Computed values

1. Ga<sub>4</sub>As<sub>3</sub>P (space group P-43m): RPBE+D3 cell volume per atom 23 Å3/atom
2. WSe<sub>2</sub>, 2D sheet: HSE06 CBM depth below vacuum 3.3 eV
3. Na<sub>2</sub>Ag<sub>3</sub>Cl<sub>5</sub> (space group C2/m): PBEsol minimum first-shell distance around Na 2.773 Å, distance from Na to its farthest first-shell neighbor 2.814 Å
4. TaNb6N7 (space group R-3): r²SCAN D(E) averaged from about 0.4 eV below to about 0.4 eV above E<sub>F</sub> 0.404 states/eV per atom
5. alpha-Sc, pressure: 1.5 GPa: MACE-MPA-0 (machine-learned potential) (remark: without LO-TO splitting) highest Γ-point phonon frequency 232 cm⁻¹ [measured: Sc (P63/mmc) at ambient pressure: highest zone-centre phonon = 230.5 cm⁻¹ (inelastic neutron scattering)]
6. VNbC2 (space group P-6m2): MACE-MPA-0 (machine-learned potential) C<sub>44</sub> 95.18 GPa, Poisson's ratio from the Hill-averaged bulk and shear moduli 0.380
7. WSiC<sub>2</sub> (space group I-42d), under biaxial strain of +1% in the (001) plane: MACE-MPA-0 (machine-learned potential) strain energy 1.643 meV/atom, average of the two in-plane principal stresses (tension taken as positive) 2.260 GPa
8. GaS, sheet, +1% uniaxial strain in its plane, at right angles to a shortest lattice vector: HSE06@PBE ionisation energy 6.8 eV
9. CuScO2 (space group R-3m), on the lattice of CuInO2: PBE (remark: without LO-TO splitting) highest Γ-point phonon frequency 597 cm⁻¹
10. Li<sub>2</sub>InSn (space group Fm-3m), pressure: 6 GPa: PBEsol lowest optical-branch frequency at the BZ center (negative for an imaginary mode) 105.2 cm⁻¹
11. Al<sub>8</sub>Te<sub>2</sub>Se<sub>3</sub>S<sub>3</sub> (space group P3m1): PBE+D3(BJ) orientationally averaged effective hole mass (harmonic average) 0.310 m_0
12. Sc<sub>3</sub>AlO<sub>6</sub> (space group R3): MACE-MPA-0 (machine-learned potential) C<sub>44</sub> 90.75 GPa, Poisson's ratio from the Hill-averaged bulk and shear moduli 0.284, longitudinal acoustic velocity (polycrystalline average) 8.767 km s⁻¹, S-wave velocity of the polycrystalline material 4.816 km s⁻¹, Debye characteristic temperature from elastic data 717.4 K
13. Ni4Si3Ge (space group Pm), -0.75% biaxial strain in the (010) plane: PET-OMat-S (machine-learned potential) strain energy 0.319 meV/atom, average of the two in-plane principal stresses (tension taken as positive) -0.541 GPa
14. Ba2TiNbO6 (space group P4/mmm), on the lattice of Ba2HfNbO6: PBEsol mean NN distance 2.214 Å, mean distance d<sub>avg</sub> of the 6 nearest atoms from the Ti site 2.068 Å
15. VZrS<sub>2</sub>Te<sub>2</sub> (space group P-6m2): rVV10 enthalpy of formation -0.7 eV per atom
16. Na<sub>2</sub>SiO<sub>3</sub> (space group Cmc2<sub>1</sub>): r2SCAN0 theoretical minimum direct band gap 7.158 eV
17. SnSi3O8 (space group C2), -2.4% biaxial strain in the (001) plane: PBEsol distance from Sn to its farthest first-shell neighbor 1.952 Å, strain component in the direction normal to (001) 0.115 %
18. InGaP<sub>2</sub> (space group P-4m2), in the InGaAs<sub>2</sub> lattice: PET-OMAD-S+D3(BJ) (machine-learned potential) C<sub>44</sub> 41.58 GPa, Poisson's ratio from the Hill-averaged bulk and shear moduli 0.197, longitudinal acoustic velocity (polycrystalline average) 4.635 km s⁻¹, S-wave velocity of the polycrystalline material 2.846 km s⁻¹, Debye characteristic temperature from elastic data 321.5 K
19. Ba<sub>2</sub>PdH<sub>6</sub> (space group Cmce): PBEsol (remark: doubtful) electron effective mass 0.39 m_0
20. YIn2N3 (space group P-3m1): revPBE Debye characteristic temperature from elastic data 464.5 K
21. MgZnCo<sub>2</sub>F<sub>10</sub> (space group C2): PBEsol theoretical energy band gap 0.2 eV
22. CdZnSe2 (space group P-4m2), +1% biaxial strain in the (001) plane: PBEsol theoretical minimum direct band gap 0.743 eV [measured: unstrained CdZnSe2 (alloy, F-43m): band gap = 2.1 eV (experimental value quoted from Adachi's 2009 compilation)]
23. Na<sub>4</sub>ZrCO<sub>6</sub> (space group C2), under biaxial strain of +1.5% in the (010) plane: PBE0@PBE theoretical minimum direct band gap 5.884 eV
24. YScGaN<sub>3</sub> (space group P3m1): GW (G0W0@PBE) theoretical minimum direct band gap 2.550 eV
25. fcc Pt, pressure: 12 GPa: PBEsol D(E) averaged from about 0.2 eV below to about 0.2 eV above E<sub>F</sub> 1.681 states/eV per atom, mean Fermi velocity ⟨v<sub>F</sub>⟩ 4.560 10⁵ m/s
26. Ga5AlN6 (space group Cm): PET-MAD-S 1.6 (machine-learned potential) Debye characteristic temperature from elastic data 658.8 K
27. Ge4SSe2Te (space group Pm): GLLB-SC theoretical energy band gap 1.0 eV
28. CuZnO<sub>2</sub> (space group P3m1): PBE (remark: doubtful) spin polarization near the Fermi level -42.12 %
29. ZrN (space group P6<sub>3</sub>/mmc), under biaxial strain of +0.8% in the (0001) plane: PBEsol cell volume per atom 12 Å3/atom [measured: unstrained ZrN (Fm-3m): volume = 11.99 Å³/atom (diffraction)]
30. zincblende FeO (space group F-43m): LDA (remark: not the ground state) D(E) averaged from about 0.2 eV below to about 0.2 eV above E<sub>F</sub> 0.845 states/eV per atom, mean Fermi velocity ⟨v<sub>F</sub>⟩ 1.740 10⁵ m/s, spin polarization near the Fermi level -93.63 %, max. atomic spin moment m<sub>s</sub> 3.646 Bohr magnetons [measured: FeO (Fm-3m): ordered moment = 4.03 μB (for Fe, for the composition Fe₀.₉₉O, at 8 K, by neutron diffraction, on a powder)]
31. Zr<sub>6</sub>NiTe<sub>2</sub> (space group P-62m), under biaxial strain of +2.4% in the (0001) plane: PBEsol D(E) averaged from about 0.2 eV below to about 0.2 eV above E<sub>F</sub> 0.683 states/eV per atom, strain energy 15.93 meV/atom, average of the two in-plane principal stresses (tension taken as positive) 4.839 GPa
32. Li4AsI (space group I4/mmm): PBE enthalpy of formation -0.6 eV per atom